First-principles data

r2SCAN+rVV10 predicts that digallium trisulfide (space group C2/m) has a V/N of 22.5 A^3/atom. In the lab, Ga2S3 (Cc) shows a volume of 21.34 Å³/atom (294 K, diffraction). r²SCAN gives HfZrCu$_{2}$Ge$_{4}$ (space group P4mm) a CIELAB lightness L* of 79, a CIELAB red-green coordinate a* of -3, a CIE 1976 b* coordinate of 6 and a colour coordinate C* (CIELAB) of 6. r2SCAN+rVV10 gives Tl$_{2}$AsF$_{5}$ (space group Cmcm) a number of 4p electrons per arsenic atom in filled states of 1.4, a DOS-weighted average of E − E$_{VBM}$ over occupied As 4p states of -4.77 eV, a number of 2p electrons per fluorine atom in filled states of 5.6 and a DOS-weighted average of E − E$_{VBM}$ over occupied F 2p states of -3.69 eV. r2SCAN+rVV10 predicts that Ag$_{6}$SnTe$_{4}$ (space group Fmm2) has a ratio of bulk modulus to shear modulus of 3.95, a longitudinal acoustic velocity of 2.99 km/s, a shear sound velocity of 1.30 km/s, an average sound velocity of 1.47 km/s, a Debye temperature of 150 K and a minimum lattice thermal conductivity κ$_{min}$ of 0.36 W/m·K. r2SCAN+U+rVV10 gives Co2(TeO3)Cl2 (space group P21/m) an effective mass of holes at 5° to the bc-plane normal of 2.2 m0, a hole mass along the b-axis of 3.0 m0 and a m* of holes at 5° from the c-axis of 5.5 m0. r²SCAN predicts that Ca$_{2}$WO$_{5}$ (space group C2) has a bulk modulus B of 85 GPa. HSE06 predicts that PuTiCl$_{6}$ (space group C2/m) has a max. abs. magnetic moment per Pu atom (within atomic spheres) of 4.73 μ_B and a max. abs. magnetic moment per Ti atom (within atomic spheres) of 0.82 μ_B. r²SCAN predicts that YScSi$_{2}$ (space group Amm2) has a V$_{zz}$ at the Y nucleus of -1.91 ×10²¹ V/m², an asymmetry parameter η of the Y EFG tensor of 0.49, a V$_{zz}$ at the Sc nucleus of -0.45 ×10²¹ V/m², an asymmetry parameter η of the Sc EFG tensor of 0.70, an absolute value of the nuclear quadrupole coupling constant of scandium of 2.42 MHz and a highest NQR transition frequency for Sc of 0.492 MHz. r2SCAN+U predicts that Ac2PuO6 (space group Pnnm) has a V$_{zz}$ at the Ac nucleus of 30.8 ×10²¹ V/m² and an asymmetry parameter η of the Ac EFG tensor of 0.36. r²SCAN predicts that Hf$_{2}$CoCu (space group P2$_{1}$/m) has a bulk modulus B of 151 GPa. r²SCAN predicts that Ti$_{2}$Ni (space group Fd$\bar{3}$m) (remark: metallic, and in good metals electrons carry most of the heat) has a ratio of bulk modulus to shear modulus of 3.00, a longitudinal acoustic velocity of 6.15 km/s, a shear sound velocity of 2.96 km/s, an average sound velocity of 3.32 km/s, a Debye temperature of 403 K and a minimum lattice thermal conductivity κ$_{min}$ of 1.1 W/m·K. r2SCAN+rVV10 predicts that C17H19IrOS (space group P-1) has a SOC-corrected cohesive energy of 4.92 eV atom⁻¹.